Benchmark for Fe2SiO4 (Pnma)

### Longitudinal speed of sound
| source | value | notes |
|---|---|---|
| r2SCAN+U | 6.75 km/s | calculated |
| expt. | 6.64 km/s | fayalite, 298 K, Voigt-Reuss-Hill average |
| expt. | 6.784 km/s | 295 K, Voigt-Reuss-Hill average of measured elastic constants |